How well do first-principles methods describe Ni3(SeO3)3·H2O (P-1)?

Curie-Weiss temperature
- measured: -85 K (from a fit above 100 K, by magnetic susceptibility)
- calculated, r2SCAN+U: -44 K

Volume
- measured: 12.18 Å³/atom (diffraction)
- calculated, r2SCAN+U: 12.29 Å³/atom